Calculated properties

Compound; Symmetry; Case; Theory; Remark; Result; expt.
zinc silicate-II; -; silicon-site selenium, 1 in 6; DFT-HSE06; -; "calculated widest gap near the Fermi level 2.813 eV; calculated gap between filled and empty levels 2.813 eV"; undoped Zn2SiO4 (willemite, R-3): band gap 5.4 eV
Y3AlO6; Cmc21; Cd substituting for Al, 1 in 4; DFT-r2SCAN; -; "calculated widest gap near the Fermi level 4.144 eV; calculated gap between filled and empty levels 0.137 eV"; -
BaMnS2O8; R-3; neutral Mn interstitial, 36-atom cell; HSEsol; -; "calculated widest gap near the Fermi level 3.567 eV; calculated gap between filled and empty levels 3.567 eV; net spin moment of the cell 20 μB; largest spin moment on one atom 4.471 μB"; -
Li3H3N2; Pm; S substituting for N (4-fold site), 1 in 8; DFT-r2SCAN; doubtful; calculated widest gap near the Fermi level 1.829 eV; -
BrClSr; P4/nmm; neutral chlorine vacancy, 24-atom cell; PBEsol+D3(BJ); -; "calculated widest gap near the Fermi level 2.942 eV; calculated gap between filled and empty levels 0.374 eV"; -
B₂F₂O₃Pb; P31m; -; DFT-HSE06; -; "calculated widest gap near the Fermi level 6.849 eV; calculated gap between filled and empty levels 6.849 eV"; -
LaN₂OTa; Pmc2₁; nitrogen-site phosphorus (6-fold site), 1 in 16; DFT-HSE06; -; "calculated widest gap near the Fermi level 1.835 eV; calculated gap between filled and empty levels 1.835 eV"; undoped LaN2OTa (monoclinic perovskite, C2/m): band gap 1.95 eV (powder, UV-vis diffuse reflectance)
chalcopyrite silver indium telluride; -; silver-site lutetium, 1 in 8; DFT-HSE06; -; "calculated widest gap near the Fermi level 0.869 eV; calculated gap between filled and empty levels 0.000 eV"; undoped AgInTe2 (I-42d): band gap 0.96 eV